HSE06 hybrid DFT gives Ba4SrTe5 (space group R-3m) (remark: without LO-TO splitting) a highest-frequency Γ mode without LO–TO splitting of 144 cm⁻¹.

DFT (PBEsol) gives trigonal MgCd3S3Se (space group P3m1, #156) a V/N of 25.0 Å³ per atom.

DFT (PBEsol) predicts that tetragonal PdCuSi2 (space group P4/mmm, #123) has an E_f of -0.09 eV per atom.

r²SCAN+D3(BJ) gives Ba3AsCl3 (space group Pm-3m) a calculated band gap Eg of 1.17 eV.

DFT (PBEsol) predicts that hexagonal TaAs2 (space group P6_222, #180) (P = 10 GPa) (remark: without LO-TO splitting) has a highest-frequency Γ mode without LO–TO splitting of 233 cm⁻¹. In experiments on TaAs2 (monoclinic, C2/m) at ambient pressure, the highest zone-centre phonon is 286.3 cm⁻¹ (single crystal, 10 K, polarized Raman scattering).

DFT (PBEsol) predicts that trigonal HfMo2O8 (space group P-3m1, #164) has a calculated band gap Eg of 3.30 eV.

r2SCAN meta-GGA predicts that tetragonal FeGaAl (space group I4mm, #107) has a V/N of 12.5 Å³ per atom.

HSE06+D3(BJ) predicts that monoclinic Se2Br (space group C2/m, #12) (with the lattice vectors of Se2Cl) has a calculated band gap Eg of 1.29 eV.

HSE06 hybrid DFT predicts that Pb2Zn2S3Te (space group Pm) has a V/N of 26.8 Å³ per atom.

PET-OMAD-S (machine-learned potential) predicts that orthorhombic Li2BeS2 (space group Ibam, #72) has a VRH shear modulus G of 25.38 GPa, a modulus of elasticity (Hill average) of 64.34 GPa, an ω_max(Γ) of the simulation cell of 605.1 cm⁻¹, an isotropic Poisson ratio (VRH) of 0.268, a speed of sound (longitudinal, polycrystalline) of 6.309 km s⁻¹ and a S-wave velocity of the polycrystalline material of 3.554 km s⁻¹.

HLE17 gives Zr2Pt2GeC (space group R3m) an orientationally averaged effective hole mass (harmonic average) of 0.235 m_0.

DFT (PBEsol) gives CsKH2O2 (space group P1) a total (electronic + ionic) dielectric constant of 9.4.